At the MACE-MPA-0 (machine-learned potential) level, lithium iridium copper oxide (LiIr2CuO6) (R3, no. 146) shows a G_H of 53.87 GPa, a Young's modulus E in the Hill approximation of 146.6 GPa, an elastic constant C11 of 287.8 GPa, an elastic constant C12 of 168.0 GPa, an elastic constant C13 of 152.2 GPa and an elastic constant C33 of 165.4 GPa.

According to PET-OMAD-S (machine-learned potential), YBiC3N6 (Cm, no. 8) has a formation energy from the elements of -0.35 eV per atom.

At the GGA-PBEsol level, barium strontium cobalt oxide (BaSrCo4O8) (P-3, no. 147) (-1.5% uniaxial deformation along [0001]) shows a mean transverse normal strain of 0.483 %.

According to optB88-vdW, β-Be3N2 has a volume per atom of 6.9 Å³/atom. Experimentally, Be3N2 (Ia-3) has a volume of 6.75 Å³/atom (diffraction).

At the HSE06 hybrid DFT level, Ba3Te2O9 (R-3m, no. 166) shows a theoretical VBM–CBM gap of 1.57 eV.

According to MS-B86bl, A15 Nb3Te has a formation energy from the elements of -0.26 eV per atom.

At the DFT-LDA level, MAX-phase V2GaC (+1% uniaxial deformation along [1-100]) shows an average DOS within approximately ±0.2 eV of the Fermi level of 0.575 states/eV per atom.

At the r2SCAN meta-GGA level, NbV5 (P-3m1) (+2% uniaxial strain along [0001], other dimensions held) shows an average DOS within approximately ±0.2 eV of the Fermi level of 1.622 states/eV per atom, an E(ε) − E(0) of 4.019 meV atom⁻¹ and a uniaxial stress (+ tensile, − compressive) of 4.254 GPa.

According to HSE06+BSE, BeMg2SeTe2 (Imm2) (-1.2% biaxial strain in the (010) plane) has an optical transition energy (median) of 5.091 eV.

According to MACE-MPA-0 (machine-learned potential), BaGa2GeO6 (R-3, no. 148) (33% unlike-species pairs, R-3 ordering) has a relative energy vs. the R-3 ordering with 67% heteroatomic pairs of 66.66 meV atom⁻¹.

According to HSE06 hybrid DFT, Ga5N3O3 (Pmm2, no. 25) (keeping the Al5N3O3 lattice) has a theoretical minimum direct energy gap of 3.544 eV.

At the HSE06 hybrid DFT level, MgCd3S2Se2 (R3m, no. 160) shows a theoretical minimum direct energy gap of 1.307 eV.